Calculated properties

Zn4S3Se (Pm), +1.5% uniaxial strain along [001], other dimensions held by PBEsol => conduction-band effective mass 0.15 m_e
HfSn3Se8 (P-3m1, no. 164) by SCAN => computed minimum direct energy gap 0.423 eV
As2Se3 (C2/m), -2% uniaxial strain along [001] by PBE+D3(BJ) => a-axis length 13.30 Å, cell parameter along the b axis 3.770 Å, c lattice constant 9.091 Å, ρ 5.670 g/cm^3, average nearest-neighbor distance 2.543 Å, distance from arsenic to the closest atom in its first coordination shell 2.467 Å; vs expt.: As2Se3 (C2/m): a = 13.37, b = 3.73, c = 9.31 Å (powder, diffraction, on the paper's own axes); unstrained As2Se3 (amorphous, glass): density = 4.64 g/cm³
Zr3S (R-3c, no. 167) by PBE => density of states at the Fermi level 0.573 states/eV per atom
GeSc2Se2Te2 (Imm2, no. 44), +1% strain along the [010] axis, no transverse cell relaxation by PBEsol => computed E_gap 0.26 eV
ordered Ga0.5Al0.5N (P3m1, no. 156), +2% equibiaxial strain in (0001), other strain components zero by GW (G0W0 from PBE) => computed E_gap 3.61 eV
BaSc2HfO6 (P4/mmm) by MACE-MPA-0 (machine-learned potential) (remark: without LO-TO splitting) => ω_max(Γ) 848 cm^-1
ordered Si0.5Ge0.5 (R-3m, no. 166), (0001) in-plane biaxial strain of +1% by PBEsol => strain along the (0001) plane normal -0.416 %
Ta2CN (Pmmm), Pmmm order by revTPSS => computed E_gap 0.00 eV
LiPrTl2 (R-3m), -1.2% biaxial strain in the (10-10) plane by MACE-MPA-0 (machine-learned potential) => total energy per atom referenced to zero strain 1.239 meV atom⁻¹, mean biaxial stress (tension positive) -0.609 GPa
ScTaO4 (P-4m2, no. 115), under 7.5 GPa by PET-OMAD-S+D3(BJ) (machine-learned potential) => volume 9.8 Å^3/atom
TiTa (Pm-3m) by EAM (force field) => energy relative to the P-3m1 phase 32.27 meV atom⁻¹
ordered Au3Sn0.5Ge0.5 (Pmm2, no. 25), (001) in-plane biaxial strain of -0.8% by PBEsol => maximum first-shell bond length around tin 2.946 Å, strain along the (001) plane normal 1.136 %
KY3S3TeSe (P-6, no. 174) by PET-OMat-S (machine-learned potential) => heat of formation -1.39 eV/atom
rocksalt VC (Fm-3m, no. 225) by MS2 => mean density of states in a window of roughly ±0.2 eV centred on EF 0.542 states/eV per atom, mean Fermi velocity ⟨vF⟩ 4.850 10⁵ m/s
K2LiMnF6 (I4/mmm, no. 139) by r2SCAN => largest local spin magnetic moment μ_spin 3.720 μ_B
HfTi4Al2N7 (R3m) by PBEsol => mean density of states in a window of roughly ±0.4 eV centred on EF 0.303 states/eV per atom
SbTaCl8 (P2/m, no. 10) by LDA (remark: doubtful) => directionally averaged hole effective mass (harmonic mean) 0.959 m_e
ordered Sn0.5Ge0.5 (P6_3mc, no. 186), under uniaxial strain of -1.2% in the [0001] direction by MACE-MPA-0 (machine-learned potential) => total energy per atom referenced to zero strain 1.280 meV atom⁻¹, uniaxial stress (tension positive) -1.209 GPa
Ti5C2N3 (R-3m, no. 166), (0001) in-plane biaxial strain of -3% by LDA => volume 8.9 Å^3/atom
HfNbTi2O8 (Pmmm, no. 47), (100) in-plane biaxial strain of +1% by PBE => volume 11.7 Å^3/atom
WTiO4 (Cmmm) by PBE => a-axis length 6.685 Å, cell parameter along the b axis 6.925 Å, c lattice constant 2.875 Å, ρ 7.378 g/cm^3, average nearest-neighbor distance 1.992 Å, distance from oxygen to the closest atom in its first coordination shell 1.973 Å
Pb3ZrF10 (Pmmm, no. 47) by PBE => heat of formation -2.78 eV/atom
ordered Sn0.5Si0.5O2 (Cmmm, no. 65), (001) in-plane biaxial strain of +0.8% by HSE06 => computed minimum direct energy gap 3.598 eV
Si6C4SnGe (P1, no. 1) by PET-OMat-S (machine-learned potential) => lowest optical-branch frequency at the BZ center (negative for an imaginary mode) 73.41 cm^-1
TiNbSiGe (Pmm2, no. 25) by MS2 => mean density of states in a window of roughly ±0.2 eV centred on EF 0.501 states/eV per atom
AuBiSSe (R3m, no. 160) by PBE+D3(BJ) => average nearest-neighbor distance 2.633 Å, avg. NN distance at the Bi site (7 neighbors) 3.095 Å
Ni5AuSn2 (Amm2) by PBEsol+SOC => mean density of states in a window of roughly ±0.2 eV centred on EF 0.603 states/eV per atom
rocksalt LaP (Fm-3m, no. 225), (001) in-plane biaxial strain of -3% by PBEsol => ρ 5.557 g/cm^3, average nearest-neighbor distance 2.901 Å, distance from lanthanum to the closest atom in its first coordination shell 2.901 Å, maximum first-shell bond length around lanthanum 3.016 Å, strain along the (001) plane normal 0.871 %; vs expt.: unstrained LaP (cubic, Fm-3m): density = 5.18 g/cm³
KSc2AgO4 (C2/m, no. 12), under uniaxial strain of +1.5% in the [100] direction by PBEsol => a-axis length 12.65 Å, cell parameter along the b axis 3.199 Å, c lattice constant 5.535 Å, ρ 4.714 g/cm^3, average nearest-neighbor distance 2.131 Å, distance from silver to the closest atom in its first coordination shell 2.213 Å
TaSnS4, two-dimensional (2D) nanosheet by PBE => heat of formation -0.68 eV/atom
Mo2N (R-3m), -0.75% biaxial strain in the (0001) plane by PET-OMat-S (machine-learned potential) => total energy per atom referenced to zero strain 1.734 meV atom⁻¹, mean biaxial stress (tension positive) -3.020 GPa